{"formula": "Ca2TiRh4As3", "sg": "P-4m2", "xc": "r2SCAN", "average imaginary part of the interband relative permittivity (800–2500 nm)": 25}
{"formula": "Zn2SnSb2", "sg": "I4cm", "xc": "HSE06", "computed bandgap energy [eV]": 0.00}
{"formula": "MgCoSn", "sg": "Pnma", "case": "119Sn Mössbauer spectrum", "xc": "r2SCAN", "δIS (Sn, rel. to CaSnO3 or SnO2) [mm/s]": 1.72, "electric quadrupole splitting at the tin nucleus [mm/s]": -1.76, "Vzz(Sn) [×10²¹ V/m²]": 20.1, "asymmetry parameter η of the Sn EFG tensor": 0.59}
{"formula": "C4H8AgNO3S2", "sg": "P21/c", "measured": "volume = 11.59 Å³/atom (296 K, diffraction)", "xc": "r2SCAN+rVV10", "mean atomic volume [Å³/atom]": 10.9}
{"formula": "Pb2Cu(AsO4)2", "sg": "C2/m", "xc": "r2SCAN+U", "mean atomic volume [Å³/atom]": 15.8}
{"formula": "CuTe2I", "sg": "P21/c", "measured": "optical gap = 1.2 eV (single crystal, 298 K, spectral reflectance)", "xc": "HSE06", "computed bandgap energy [eV]": 1.46}
{"formula": "MnAu3Zn", "sg": "P21/m", "xc": "r2SCAN", "total magnetic moment per atom [μB per atom]": 0.00}
{"formula": "CsBa2LaBr8", "sg": "Pmmm", "xc": "r2SCAN+rVV10", "energy above the hull (EAH) [meV/atom]": 75, "cohesion energy [eV atom⁻¹]": 4.10, "volumetric mass density [g/cm3]": 4.37}
{"formula": "G-phase Nb6Fe16Si7", "xc": "r2SCAN", "remark": "metallic, and in good metals electrons carry most of the heat", "bulk/shear modulus ratio": 2.07, "longitudinal sound velocity vL [km s⁻¹]": 6.33, "transverse sound velocity [km s⁻¹]": 3.43, "mean sound velocity vm [km s⁻¹]": 3.83, "Debye characteristic temperature [K]": 489, "amorphous limit of the lattice thermal conductivity [W m⁻¹ K⁻¹]": 1.3}
{"formula": "La8PdAl2", "sg": "C2/m", "xc": "r2SCAN", "real part ε1 of the complex permittivity for 633 nm light": -8.7, "imaginary part of the dielectric constant at a wavelength of 633 nm": 25}
{"formula": "NbW3(PO4)6", "sg": "P1", "xc": "r2SCAN+U", "computed Eg (direct) [eV]": 0.70, "computed band gap with SOC [eV]": 0.49}
{"formula": "C4HCl2NO2", "sg": "P21/c", "xc": "r2SCAN+rVV10", "electron DOS effective mass [m_e]": 5.1, "CB effective density of states at 300 K [cm⁻³]": 2.9e+20, "energy distance from the lowest conduction band to the next [eV]": 0.00, "hole effective mass [m_e]": 4.6, "valence band DOS mass [m_e]": 5.3, "hole effective density of states (Nv) at 300 K [cm⁻³]": 3.1e+20}
{"formula": "Ba2PbPaS6", "sg": "P21/c", "xc": "r2SCAN+rVV10", "number of electrons in occupied 5f states per Pa atom": 1.7, "occupied Pa 5f band centre relative to EF [eV]": -1.45, "number of electrons in occupied 3p states per S atom": 4.8, "occupied S 3p band centre relative to EF [eV]": -1.91}
{"formula": "tetragonal perovskite SrHfO3", "xc": "r2SCAN", "magnitude of the Hf quadrupole coupling constant [MHz]": 0.990, "highest pure quadrupole resonance frequency of hafnium [MHz]": 0.212}
{"formula": "La2Pt8Sn", "sg": "Amm2", "xc": "r2SCAN", "DOS at the Fermi level (SOC included) [per eV per atom]": 0.51}
{"formula": "ordered W0.5Mo0.5Ru3", "sg": "P-6m2", "xc": "r2SCAN", "real part ε1 of the complex permittivity for 633 nm light": 7.7, "imaginary part of the dielectric constant at a wavelength of 633 nm": 42}